Calculated properties

* orthorhombic thallium indium iodide (TlIn$_4$I$_5$) (Immm, orthorhombic): PBEsol (remark: doubtful) hole mass (harmonic mean over directions) 0.217 m_e
* triclinic Br4 Cl2 Li2 Re1 (P-1, triclinic): PBEsol (remark: not the ground state) theoretical band gap 0.76 eV
* monoclinic Bi2 O6 S1 (C2/c, monoclinic): HSE06 (remark: doubtful: it includes the strain energy of another functional's geometry) formation energy -1.34 eV per atom
* KRb3Zn2Se4 (Cm): r2SCAN electron effective mass 0.25 electron masses
* hexagonal lead(II) telluride (P6$_3$/mmc, hexagonal), -2.4% biaxial strain in the (11-20) plane: r2SCAN lattice constant a 4.494 Å, lattice constant c 7.739 Å, density 8.016 g/cm³, mean distance to the nearest neighbour 3.255 Å, shortest distance from Pb to its first shell of neighbours 3.255 Å, longest distance from Pb to its first shell of neighbours 3.269 Å; vs observed: unstrained PbTe (altaite, Fm-3m): density 8.16 g/cm³ (293 K)
* orthorhombic Li2 S3 Si1 (Cmc2$_1$, orthorhombic): r²SCAN+D3(BJ)-ATM formation energy -1.28 eV per atom
* Ba2Cu2ZnO2Se2 (I4/mmm): HSE06 theoretical smallest direct gap 1.473 eV; vs observed: band gap 2.22 eV (powder, diffuse reflectance)
* hexagonal rubidium cadmium zinc antimonide (Rb$_2$CdZnSb$_2$) (P-6m2, hexagonal): LAK volume 37.7 Å³ per atom